Calculated properties

HSE06 run on Ge4Si3C3 [Cm] finished: computed E_gap (HOMO-LUMO) = 0.000 eV
r2SCAN run on rhombohedral Sc2Te3 [R-3c] finished: mean atomic volume = 31 A^3/atom; vs measured: Sc2Te3 (Fddd): volume = 29.41 Å³/atom (298 K, diffraction)
SCAN+rVV10 run on orthorhombic ZnBeS2 [Pna21], (100) face, 15.5 Å film finished: ionization energy = 6.5 eV
PBEsol run on tetragonal Ni4La2MgSb3 [P-4m2], neutral Mg_Sb defect (5-fold site), 30-atom cell finished: DOS near EF (about ±0.4 eV) = 0.609 states/eV per atom
PBEsol run on monoclinic GaIn2Al3N2As4 [Cm] finished: E_form = -0.2 eV atom⁻¹
HSE06 run on monoclinic Sn4Rh [C2/m], neutral Rh_Sn defect, 30-atom cell finished: DOS near EF (about ±0.4 eV) = 0.353 states/eV per atom
HISS run on tetragonal CoLaGeN [P4/nmm], (100) face, 5.7 Å film finished: largest single-site spin moment (m_max) = 1.920 Bohr magnetons
PBEsol run on rhombohedral Au3Mg4As [R-3m] (remark: without LO-TO splitting) finished: highest-frequency Γ mode without LO–TO splitting = 250 cm⁻¹
LDA run on monoclinic Cu2Ni7La3 [C2/m], (100) face, 4.1 Å film (remark: doubtful: it includes the strain energy of another functional's geometry) finished: specific surface energy = 1.6 J/m2
r2SCAN+D3(BJ)-ATM run on tetragonal ordered Cd0.4Zn0.6Se [I-4m2], (100) face, 4.1 Å film finished: ionization energy = 5.9 eV
r2SCAN run on Rb2SrCaAs2 [P-4m2], neutral Ca vacancy, 24-atom cell finished: computed largest eigenvalue gap in the neighborhood of the Fermi level = 1.156 eV, computed E_gap (HOMO-LUMO) = 0.000 eV
PBEsol run on Zr4NiS8 [C2/m] finished: E_form = -1.5 eV atom⁻¹